First-principles data

1. Cd3HgTe4 (P-43m): GW (G0W0 from r2SCAN) calculated band-gap energy 1.23 eV; vs measured: Cd0.75Hg0.25Te (alloy, F-43m): optical gap = 1.15 eV (film, electrodeposited as x = 0.72, annealed at 300 C with Hg loss, optical absorption)
2. Ta3Ga2 (P4/mbm): r2SCAN calculated band-gap energy 0.00 eV
3. MgSb2O6 (Pbcn): HSE06 calculated band-gap energy 2.64 eV; vs measured: MgSb2O6 (P42/mnm): optical gap = 4.3 eV (powder, optical)
4. rucklidgeite (Bi2PbTe4) (R-3m): vdW-DF-cx calculated band-gap energy 0.40 eV; vs measured: band gap = 0.23 eV (an indirect gap, at 17 K, by angle-resolved photoemission, on a single crystal)
5. Y3Ba5Se8 (R-3m): r2SCAN calculated band-gap energy 0.00 eV
6. Ga5NaO8 (Cm): HSE06 calculated band-gap energy 4.26 eV
7. Zn4Se3S (P-43m): HSE06 calculated band-gap energy 2.51 eV
8. AlTi3N (Pm-3m): r2SCAN calculated band-gap energy 0.00 eV
9. ZnGeN2 (I-42d): HSE06 calculated band-gap energy 2.96 eV; vs measured: ZnGeN2 (Pna21): band gap = 3.2 eV (powder, diffuse reflectance at room temperature)
10. Ga3FeMn2 (C2/m): r2SCAN calculated band-gap energy 0.00 eV
11. Tc3P (I-42m): r2SCAN calculated band-gap energy 0.00 eV
12. HgIrGd2 (P4/mmm): r2SCAN+rVV10 calculated band-gap energy 0.00 eV
13. CuKO2 (Cmcm): r2SCAN+U calculated band-gap energy 1.49 eV
14. FeSi-type RuSi (P213), start: r²SCAN: GW (G0W0 from r2SCAN) calculated band-gap energy 0.44 eV; vs measured: band gap = 0.31 eV (activated resistivity)
15. Sr7Zr(BO3)6 (R-3): HSE06 calculated band-gap energy 5.86 eV
16. HgAg2GeO4 (Fmm2): HSE06 with spin-orbit coupling calculated band-gap energy 0.73 eV
17. CaThI6 (P-31c): r2SCAN+rVV10 calculated band-gap energy 3.49 eV
18. LiCs2Br3 (Cmcm): HSE06 calculated band-gap energy 5.68 eV
19. NbLiO2 (P63/mmc): HSE06 calculated band-gap energy 2.41 eV
20. Bi2TeS2 (R-3m): r2SCAN+rVV10 calculated band-gap energy 1.40 eV
21. AuRh2Y2 (Cmmm): r2SCAN calculated band-gap energy 0.00 eV
22. YScB2O6 (R-3): HSE06 calculated band-gap energy 6.61 eV
23. SnRb2Te4 (P21/c): HSEsol calculated band-gap energy 1.83 eV
24. Co6Fe5Ge (Immm): r2SCAN calculated band-gap energy 0.00 eV